{"formula": "CdNa2Se2O6", "sg": "R-3m, no. 166", "xc": "PBEsol", "calculated Eg [eV]": 3.90}
{"formula": "PtSe2", "case": "2D sheet, uniaxially strained in-plane by +1%, normal to a shortest lattice vector, remaining dimensions unchanged", "xc": "GFN1-xTB (tight binding)", "wavenumber of the lowest-lying optical phonon at the Brillouin zone centre (negative if imaginary) [cm⁻¹]": 145.2}
{"formula": "SrBaF2Cl2", "sg": "Imma, no. 74", "case": "-0.5% uniaxial strain parallel to [010]", "xc": "r2SCAN+D4", "reciprocal of the direction-averaged inverse hole effective mass [mₑ]": 1.913}
{"formula": "SnSi2O6", "sg": "C2, no. 5", "case": "at p = 1.5 GPa", "xc": "HSE06@PBE", "calculated Eg [eV]": 5.31}
{"formula": "TiGeO4", "sg": "Cmmm", "xc": "rigid-ion Morse (force field)", "wavenumber of the lowest-lying optical phonon at the Brillouin zone centre (negative if imaginary) [cm⁻¹]": 223.7}
{"formula": "NaCl-type SnSe", "xc": "PBE", "K0 [GPa]": 50, "observed": "SnSe (alpha-SnSe, GeS type, orthorhombic Pnma): bulk modulus = 31.1 GPa (synchrotron powder XRD in DAC)"}
{"formula": "Hf2ZrC2N", "sg": "P3m1", "xc": "AM05", "density of electronic states g(E) within roughly 0.2 eV on either side of the Fermi level [states/eV per atom]": 0.166}
{"formula": "Fe2MnNi", "sg": "P2/m", "case": "on the lattice of Fe2PtNi", "xc": "PBE", "average nearest-neighbor distance [Å]": 2.600, "average distance from the Mn site to its 12 nearest neighbors [Å]": 2.624}
{"formula": "hexagonal WSi2", "xc": "r2SCAN", "wavenumber of the lowest-lying optical phonon at the Brillouin zone centre (negative if imaginary) [cm⁻¹]": 161.5}
{"formula": "MgCaTe4", "sg": "P21/c, no. 14", "xc": "PBE", "reciprocal of the direction-averaged inverse hole effective mass [mₑ]": 0.537, "Voigt–Reuss–Hill shear modulus [GPa]": 14.68, "E_VRH [GPa]": 38.41}
{"formula": "Cu3AgO8", "sg": "Amm2, no. 38", "xc": "r2SCAN+rVV10", "density of electronic states g(E) within roughly 0.4 eV on either side of the Fermi level [states/eV per atom]": 0.540}
{"formula": "ordered Sb2Se1.5Te1.5", "sg": "Pmn21, no. 31", "case": "(010) in-plane biaxial strain of -0.5%", "xc": "PBE+D3(BJ)", "volume per atom [Å³/atom]": 28.7}
{"formula": "ordered Hf0.25Ti0.75O2", "sg": "Pm, no. 6", "case": "(001) in-plane biaxial strain of -2%", "xc": "SCAN", "CBM effective mass [mₑ]": 2.34}
{"formula": "Pt3TiSi4", "sg": "Pm, no. 6", "xc": "PBEsol", "E_f [eV/atom]": -0.68}
{"formula": "WCr6Sr4O16", "sg": "C2, no. 5", "xc": "r2SCAN", "maximum site-projected spin moment [Bohr magnetons]": 2.790}
{"formula": "Ag2HN", "sg": "R3m, no. 160", "xc": "LDA", "remark": "doubtful: it includes the strain energy of another functional's geometry", "E_f [eV/atom]": 0.57}